DFT results

At the r2SCAN meta-GGA level, VCrP (space group P-62m) shows a density of 6.27 g/cm^3, a decomposition energy ΔE_d (compound minus competing phases) of 17 meV per atom, a cohesive energy (E_coh) of 4.48 eV/atom and a total density of states (TDOS) at E_F of 0.66 per eV per atom.

At the r2SCAN meta-GGA level, Be3SiO5 (space group P21) shows a G-modulus of 100 GPa and an E of 240 GPa.

According to DFT (PBE), LiTi2Cl6 (space group No. 43) has a calculated direct band gap of 0.15 eV.

At the r2SCAN meta-GGA level, Nb2FeCoB2 (space group No. 26) (treated as non-magnetic) shows a ΔE_f of -0.4 eV/atom.

According to HSE06 hybrid DFT, lutetium(III) selenide (Lu2Se3) (space group No. 11) has a calculated direct band gap of 1.60 eV.

At the r2SCAN meta-GGA level, CsBi2F7 (space group No. 164) shows a magnetic moment per atom of 0.0 μB/atom.

At the r2SCAN meta-GGA level, Li2TcCl6 (space group No. 5) shows a ΔE_f of -1.5 eV/atom.

According to HSE06 hybrid DFT, TiP2S6 (space group No. 146) has a calculated direct band gap of 2.28 eV.

According to r2SCANh, Li2BeGeO4 (space group No. 7) has a magnetic moment per atom of 0.0 μB/atom.

At the r2SCAN meta-GGA level, Cu2AuSn (space group No. 59) shows a magnetic moment per atom of 0.0 μB/atom.

According to r2SCAN+rVV10, spinel cadmium gallate has a magnetic moment per atom of 0.0 μB/atom.

According to r2SCAN meta-GGA, Li2ZnO2 (space group No. 166) has a magnetic moment per atom of 0.0 μB/atom.

According to r2SCAN meta-GGA, SrIn4 (space group No. 14) has a ΔE_f of -0.3 eV/atom.

At the r2SCAN meta-GGA level, tungsten phosphide (WP) (space group No. 187) (treated as non-magnetic) shows a cell volume per atom of 14 Å^3/atom. In experiments on WP (Pnma), the volume is 14.39 Å³/atom (diffraction).

According to DFT (PBE), CrMn3B4 (space group No. 6) has a cell volume per atom of 8 Å^3/atom.

At the r2SCANh level, SrGaGeH (space group P3m1) shows a calculated E_g of 1.2 eV.